Computed values

At the r2SCAN+U+rVV10 level, Cs₃W₂Cl₉ in P3̄m1 shows a magnetic moment per atom of 0.00 μB per atom.

At the HSE06+D3 level, BiSeI in P63mc shows a computed band gap of 1.97 eV. In the lab, BiSeI (Pnma) shows a band gap of 1.31 eV (single crystal, optical measurement).

At the GGA-PBE level, Hf₂CS MAX phase shows a ρ_calc of 11.13 g/cm³, a formation energy ΔEcp relative to the most competing phases of -111 meV/atom, an atomisation energy per atom of 7.25 eV atom⁻¹ and an electronic density of states at the Fermi level N(EF) of 0.15 per eV per atom.

At the r²SCAN level, Cs3AsO4 in I-43m shows a magnetic moment per atom of 0.00 μB per atom.

At the r²SCAN level, RaBa₂Sb₂ in P3̄m1 shows a formation energy of -1.24 eV atom⁻¹.

At the r2SCAN+rVV10 level, pyrargyrite Ag₃SbS₃ in R3c shows a V/N of 21.9 Å³/atom. Measurements on Ag3SbS3 (R3c) find a volume of 21.94 Å³/atom (diffraction).

At the GGA-PBE level, Ti₃O in P3̄1c shows a V/N of 13.7 Å³/atom. Experimentally, it has a volume of 13.72 Å³/atom (diffraction).

According to GGA-PBE, Mg₂TiB₄O in R3̄m has a magnetic moment per atom of 0.00 μB per atom.

At the PET-MAD level, Ba2LaBiO6 in Fm-3m (temperature: 1600) shows an average linear CTE (300–1600 K, MD with a universal MLIP) of 12.3 ppm/°C.

At the r²SCAN level, TlPbF6 in Amm2 shows a computed band gap of 0.00 eV.

At the rev-vdW-DF2 level, TaBr2Cl3 in Pmmn shows a formation energy of -1.22 eV atom⁻¹.

According to GGA-PBE, K₃NbSe₄ in Cmc2₁ has a ρ_calc of 3.20 g/cm³, a formation energy ΔEcp relative to the most competing phases of 17 meV/atom and an atomisation energy per atom of 3.63 eV atom⁻¹.

According to a study of an altermagnet's splitting in HSE06 (with r2SCAN's k-mesh correction), LuRuO4 in P21/c (remark: from a coarse k-mesh) has a mean AM spin splitting at the HSE06 level of 0.036 eV.

At the r2SCAN+D4 level, YNbN₂I₂ in P2₁/m shows a formation energy of -1.43 eV atom⁻¹.

At the r²SCAN level, CuVS₃ in Pnma shows a ρ_calc of 3.88 g/cm³, a formation energy ΔEcp relative to the most competing phases of 81 meV/atom and an atomisation energy per atom of 4.21 eV atom⁻¹.

At the HSE level, TlIO₄ in I4₁/a shows a computed smallest valence-to-conduction band separation at the same k-point of 3.87 eV, a ρ_calc of 5.58 g/cm³ and a formation energy ΔEcp relative to the most competing phases of 120 meV/atom.